DFT results

LDA run on CdMnTe2 in P-3m1, -1% uniaxial strain along [0001] finished: lattice parameter a = 4.085 Å, c = 6.616 Å, calculated density = 7.339 g/cm³, ⟨d_NN⟩ = 2.834 Å, shortest bond length from Te to its first coordination sphere = 2.784 Å, maximum distance from Te to its first-shell neighbors = 2.985 Å
r²SCAN run on HfO8TiZr2 in C222, +1.6% uniaxial deformation along [001] finished: mean atomic volume = 13.6 Å³/atom
optB88-vdW run on BaCaRu2O6 in I-42m finished: mean atomic volume = 12.5 Å³/atom
PET-MAD-S 1.6 (machine-learned potential) run on CaGeH4 in P-6m2 (remark: doubtful: it relaxed to a cell whose proportions differ from the given one's by over 8%) finished: mean atomic volume = 10.0 Å³/atom
PBE run on rutile HfO2 in P4_2/mnm, under biaxial strain of +2% in the (001) plane, other dimensions fixed finished: ⟨d_NN⟩ = 2.110 Å, shortest bond length from O to its first coordination sphere = 2.110 Å, maximum distance from O to its first-shell neighbors = 2.144 Å
PBE+rVV10L run on PtTe in R-3m finished: calculated E_g = 0.00 eV; vs experimental value: band gap = 0 eV (a metal, no gap)
r²SCAN run on HfO8Ti2W in Imm2, -2.4% uniaxial deformation along [010] finished: magnetization M = 0.17 μB per atom
PBE run on wurtzite CdS finished: bulk modulus = 54 GPa; vs experimental value: bulk modulus = 59 GPa (hexagonal, 293 K, polycrystal average from single-crystal data)
LDA (VWN) run on 4H-CdI2 in P6_3mc finished: calculated E_g = 1.97 eV; vs experimental value: band gap = 3.2 eV (an indirect gap, at an unstated temperature, by optical absorption, on a single crystal)
PBE0@PBE run on natrite (CNa2O3), under biaxial strain of +1.5% in the (001) plane, other dimensions fixed finished: calculated E_g = 6.34 eV
r2SCAN+D3(BJ) run on Se4SnTa in P2/m finished: mean distance between the tin site and the 6 closest atoms = 2.742 Å
PBEsol run on GaN5Sc2Y2 in I4/mmm, -0.5% uniaxial deformation along [100] finished: strain energy = 0.322 meV per atom, longitudinal stress in uniaxial tension (+) or compression (−) = -1.538 GPa
PBEsol run on CSiO4 in C2221 finished: enthalpy of formation = -1.92 eV per atom
HSE06@PBE run on Al2As3Ga in Imm2 finished: calculated E_g = 2.07 eV
r²SCAN run on MoN2Nb in P-3m1, ε_biax = -1% in the (0001) plane finished: (0001) out-of-plane strain = 0.492 %
r2SCAN+rVV10 run on HfO4Sn in P-42_1m, +3% uniaxial deformation along [110] finished: orientationally averaged effective hole mass (harmonic average) = 1.728 m₀
LAK run on O6Si2Ti in C2, [010] axis strained by +2%, remaining dimensions unchanged finished: orientationally averaged effective hole mass (harmonic average) = 2.810 m₀, strain energy = 0.634 meV per atom, longitudinal stress in uniaxial tension (+) or compression (−) = 1.288 GPa
MS2 run on GeMg4O8Si in P3m1 finished: orientationally averaged effective hole mass (harmonic average) = 3.663 m₀
GFN1-xTB (tight binding) run on C3Ge2Si4Sn in P3m1 finished: electronic DOS in a window of about ±0.2 eV centered on the Fermi energy = 0.163 states/eV per atom
PBEsol run on Al2GaLuO6 in C2/m finished: mean atomic volume = 11.4 Å³/atom
PBE run on Zr2TaMoC4 in C2/m, -3% biaxial strain in the (100) plane finished: electronic DOS in a window of about ±0.2 eV centered on the Fermi energy = 0.306 states/eV per atom, strain energy = 38.80 meV per atom, ⟨σ_∥⟩ (tension positive) = -18.22 GPa
PET-OMat-S (machine-learned potential) run on InN2Sc in P4/mmm (remark: without LO-TO splitting) finished: ω_max(Γ) = 499 cm^-1
MS2 run on GeO2 in Pa-3 (remark: doubtful: it includes the strain energy of another functional's geometry) finished: enthalpy of formation = -1.51 eV per atom; vs experimental value: GeO2 (P3121): formation enthalpy = -550 kJ/mol, or -1.9 eV/atom (298 K, thermochemical tables)
PBE run on B2LiNaO4 in I-4 finished: lattice parameter a = 4.476 Å, c = 19.45 Å, calculated density = 2.953 g/cm³, ⟨d_NN⟩ = 1.656 Å, shortest bond length from Li to its first coordination sphere = 2.081 Å, maximum distance from Li to its first-shell neighbors = 2.157 Å
PBE run on AlMn2Sb in P2_1, +2% uniaxial deformation along [001] finished: lattice parameter a = 4.907 Å, lattice parameter b = 4.973 Å, c = 5.042 Å, calculated density = 6.981 g/cm³, ⟨d_NN⟩ = 2.548 Å, shortest bond length from Al to its first coordination sphere = 2.529 Å
SevenNet-0 (machine-learned potential) run on Mn2NiSe4 in Fd-3m, -1.5% uniaxial deformation along [001] finished: mean atomic volume = 17.9 Å³/atom
PBEsol run on Ge2Si2TaZr in C2 finished: enthalpy of formation = -0.52 eV per atom
rev-vdW-DF2 run on O4Ru in C2/c finished: effective mass of electrons = 2.44 m₀
LDA+U run on 4H-BaMnO3, ε_biax = +3% in the (11-20) plane (remark: not the ground state) finished: magnetization M = 0.60 μB per atom
r²SCAN run on Co2TiRuSi8 in Pmm2, on the lattice of Co2NiRuSi8 finished: calculated E_g = 0.00 eV
PBEsol run on Al finished: bulk modulus = 83 GPa; vs experimental value: bulk modulus = 70 GPa (typical value)
PBE run on Mg3CdZn4O8 in Pm, +1.2% biaxial strain in the (001) plane finished: mean atomic volume = 13.0 Å³/atom